TM run on IrCo2Nb in Fm-3m finished: atomic volume = 13.3 A^3/atom
MACE-MPA-0+D3(BJ) (machine-learned potential) run on C5H3Cl2HgI2N in C2/c finished: atomic volume = 20.4 A^3/atom; vs measured: volume = 19.44 Å³/atom (110 K, diffraction)